We ran DD-PBE0 on 3C-AlN (under an applied pressure of 12 GPa) and found that its calculated Eg (direct) is 6.559 eV. When AlN (F-43m) is measured, the smallest direct gap is 5.93 eV (film, spectroscopic ellipsometry).
We ran PBEsol on rhombohedral Al8 Pt6 Si1 [R-3] and found that its electronic DOS in a window of about ±0.4 eV centered on the Fermi energy is 0.184 states/eV per atom.